1. AgNbMo2Te6 in P6_3/mcm: r2SCAN+rVV10 atomic volume 25.7 Å^3/atom
2. Zn3Be2S5 in Cm, start: r²SCAN, carriers: electrons: G0W0@r2SCAN, with spin-orbit coupling where it matters, averaged at 300 K, over all directions mean effective mass of conduction electrons from one-shot GW 0.41 mₑ
3. ZnInAlAs2Se in Cm: hybrid DFT (HSE06) calculated smallest direct band-gap energy E$_{g}$,dir 1.63 eV, calculated band gap including spin-orbit coupling 1.55 eV, crystal density 4.87 g/cm3, energy relative to competing phases 30 meV per atom
4. Ca$_{6}$CBi$_{2}$ (10$\bar{1}$2) surface in P$\bar{3}$m1: DFT (r2SCAN) surface energy per unit area 0.58 J m-2
5. Tl$_{2}$Sb$_{2}$O(PO$_{4}$)$_{2}$ in Cm: DFT (r2SCAN) atomic volume 18.3 Å^3/atom
6. zinc diarsenide in P2$_{1}$/c: DFT (r2SCAN) atomic volume 23.2 Å^3/atom [expt.: volume 23.29 Å³/atom (diffraction)]
7. PtInTaO6 in P42nm, (210) surface: DFT (r2SCAN) (remark: may be polar) surface energy per unit area 1.58 J m-2
8. Mo$_{3}$Re$_{4}$Al in Im$\bar{3}$m: DFT-PBEsol atomic volume 14.7 Å^3/atom
9. Sr$_{21}$La$_{6}$O$_{26}$ in P1: DFT (r2SCAN) formation energy from the elements -2.90 eV atom⁻¹
10. In$_{2}$AlN$_{3}$ in Cmc2$_{1}$: evGW0 from r2SCAN evGW0 direct band gap 2.30 eV
11. HgZnTe2 in P-4m2: strained cells' levels (r2SCAN, without spin-orbit coupling) hole deformation potential Ξ$_{h}$ 2.7 eV
12. rock salt titanium carbide (100) surface: DFT (r2SCAN) work function Φ 4.61 eV [expt.: work function 3.8 eV ((100) face)]
13. InSn$_{2}$Bi in Pmmn: r2SCAN+rVV10 transport spin polarisation P$_{t}$ (negative for minority spin) 0.00 %, rms group velocity of electrons at the Fermi energy 11.35 10⁵ m/s, smallest principal plasma frequency 6.89 eV, ρλ product 11.0 10⁻¹⁶ Ω m², ρ$_{0λ}$ along the optimal transport axis 9.8 10⁻¹⁶ Ω m², ρ × λ (worst-case axis) 12.9 10⁻¹⁶ Ω m²
14. GeBrF in Pna2$_{1}$: DFT (r2SCAN) atomic volume 24.9 Å^3/atom
15. Tb2Ni6InAl9 in #191: DFT (r2SCAN) formation energy from the elements -0.64 eV atom⁻¹
16. MoSi2-type Hf$_{2}$Cu, spin-orbit: if heavy: Ziman's formula (on r2SCAN's electron-phonon coupling, with PBEsol's spin-orbit correction) phonon-limited TCR at 300 K (r2SCAN, including any SOC correction) 0.348 % per K
17. sodium iodate (010) surface in Pnma: DFT (r2SCAN) surface energy per unit area 0.41 J m-2
18. orthorhombic chromium monoboride: DFT-PBEsol net magnetic moment μ 0.00 μB per atom
19. ZnSb$_{2}$ in I4$_{1}$/amd: DFT (r2SCAN) atomic volume 30.4 Å^3/atom
20. Y$_{3}$CO in C2/m: DFT (r2SCAN) formation energy from the elements -1.51 eV atom⁻¹
21. ordered Hg$_{0.5}$Zn$_{0.5}$As$_{2}$ in P4$_{1}$, temperature: 600, bands: hse06, carriers: electrons, doping: 19: strained cells' levels (r2SCAN, without spin-orbit coupling) CBM deformation potential E$_{def}$ 4.3 eV
22. KBa2CrNbReO9 in P63/mmc: r2SCAN+DMFT at 600 K, paramagnetic, with an assumed rate for phonons DMFT resistivity at 600 K 1056 μΩ·cm, DMFT Seebeck coefficient at 600 K -34 μV K⁻¹
23. ErBiV$_{2}$W$_{2}$O$_{12}$ in P2$_{1}$: r2SCAN+U (remark: 4f moments left out) net magnetic moment μ 0.22 μB per atom
24. LiMg$_{4}$Cu$_{4}$Ge$_{4}$ in P$\bar{4}$3m: r2SCAN+rVV10 atomic volume 15.9 Å^3/atom